DFT results

We ran vdW-DF on ordered Ga$_{0.8}$Al$_{0.2}$As (010) in Cm (6.1 Å film) and found that its electron affinity is 4.59 eV. When a neutral P interstitial ($\mathrm{P_{i}}$) in indium gallium phosphide (In$_{2}$GaP$_{3}$) in P3m1 (24-atom cell, from the pure elements) is calculated with PET-OMat-S+D3(BJ) (machine-learned potential), the formation energy is 2.52 eV. We ran DFT (r2SCAN) on the (001) surface of rock-salt SnSe in Fm-3m (6.0 Å film) and found that its ionization energy is 4.41 eV. Experiment gives SnSe (orthorhombic (GeS-type, Pnma)) an ionisation energy of 4.92 eV ((100) face, XPS secondary cut-off). When the (001) surface of WMo2 in I4/mmm (4.7 Å film) is calculated with DFT-PBEsol, the density of states within about 0.2 eV of the Fermi level is 2.039 states/eV per atom. When wurtzite AlSb in P6$_{3}$mc is calculated with LAK (remark: doubtful: it includes the strain energy of another functional's geometry), the formation energy is -0.22 eV per atom. Experimentally, AlSb (cubic, F-43m) has a formation enthalpy of -50.2 kJ/mol, or -0.26 eV/atom (298 K). We ran vdW-DF-cx on Ge incorporated on the Sb sublattice ($\mathrm{Ge_{Sb}}$) (next to 4 Al) in GaAl$_{3}$PSb$_{2}$As in Pm (1 in 8) (remark: doubtful: it includes the strain energy of another functional's geometry) and found that its substitution energy is 0.74 eV. When the (110) surface of B2 CoAl in Pm-3m (10.0 Å film) is calculated with DFT-PBE, the work function is 4.86 eV. We ran vdW-DF-cx on zirconium tungsten oxide (ZrWO$_{4}$) in Pc (remark: doubtful: it includes the strain energy of another functional's geometry) and found that its energy of mixing from ZrO2 and WO2 in the P21/c structure is 57.16 meV/atom. We ran DFT (LDA) on SC16 GaAs (110) in Pa$\bar{3}$ (9.7 Å film) and found that its mean distance to the nearest neighbour is 2.419 Å, its distance between the film's outermost nuclei is 9.707 Å and its shortest distance between two atoms is 2.370 Å. When wurtzite InN (10$\bar{1}$0) in P6$_{3}$mc (12.3 Å film) is calculated with PBE+D3(BJ), the ionization energy is 5.10 eV. When the (001) surface of gamma-SnF2 in P41212 (10.2 Å film) is calculated with DFT-PBEsol, the surface energy is 0.18 J/m². When an ultrathin sheet of 3R-MoS$_{2}$ in R3m (2 layers) is calculated with hybrid DFT (HSE06) (remark: doubtful: the step to a band edge, which was taken from another method's bands, may not hold here), the electron affinity is 4.03 eV. Experiment gives MoS2 (P63/mmc) an electron affinity of 4 eV. When the (110) face of cobalt nickel silicide (CoNiSi$_{2}$) in P4/mmm (11.8 Å film) is calculated with DFT-PBE, the calculated band gap is 0.00 eV. We ran DFT-PBE on ZrTiSiGe (010) in P2$_{1}$/m (7.4 Å film) and found that its density of states within about 0.2 eV of the Fermi level is 0.637 states/eV per atom. When a neutral Se vacancy ($\mathrm{V_{Se}}$) in NbWSe$_{2}$Te$_{2}$ in P$\bar{6}$m2 (24-atom cell) is calculated with rev-vdW-DF2, the mean outward shift of the defect site's first shell of neighbours is 0.210 Å and the largest shift of a host atom is 0.455 Å. We ran DFT-PBEsol on the (001) surface of rock-salt VC in Fm-3m (10.3 Å film) and found that its density of states within about 0.2 eV of the Fermi level is 0.549 states/eV per atom. When Li3AlGa2O6 in C2/m is calculated with DFT-PBEsol, the formation energy is -2.32 eV per atom. When tin platinum sulfide (SnPtS$_{4}$) in P2/m is calculated with PBE+D3(BJ), the lattice constant a is 5.283 Å, the lattice constant b is 3.630 Å, the lattice constant c is 6.252 Å, the density is 6.122 g/cm³, the mean distance to the nearest neighbour is 2.430 Å and the β of the conventional cell is 90.77 °. We ran HSE06@PBE on hexagonal diamond Si (0001) (6.4 Å film, hydrogen-capped) and found that its electron affinity is 3.27 eV. We ran DFT-PBE on anatase (TiO$_{2}$) and found that its volume is 11.7 Å³ per atom. As measured, TiO2 (I41/amd) has a volume of 12.01 Å³/atom (diffraction). We ran r2SCAN+D3(BJ)-ATM on barium zirconium titanium oxide (Ba$_{4}$ZrTi$_{3}$O$_{12}$) in Im$\bar{3}$m (remark: doubtful: the cell and its end members may not have kept one structure) and found that its energy of mixing from BaTiO3 and BaZrO3 in the Pm-3m structure is 5.965 meV/atom. We ran DFT (r2SCAN) on Pb incorporated on the Ga sublattice ($\mathrm{Pb_{Ga}}$) (site 2 of 3) in ordered Ga$_{1.5}$Al$_{0.5}$S$_{3}$ in R3 (1 in 9) (remark: doubtful) and found that its net spin moment of the cell is 0.250 μB and its largest spin moment on one atom is 0.037 μB. When monoclinic InGaO$_{3}$ (001) in C2/m (11.8 Å film) is calculated with PBEsol+D3 (remark: doubtful: it includes the strain energy of another functional's geometry), the surface energy is 1.73 J/m². When paraelectric LiTaO$_{3}$ is calculated with HSE06@PBE, the calculated band gap is 5.17 eV. As measured, LiTaO3 (R3c) has a band gap of 4.5 eV (UV absorption edge).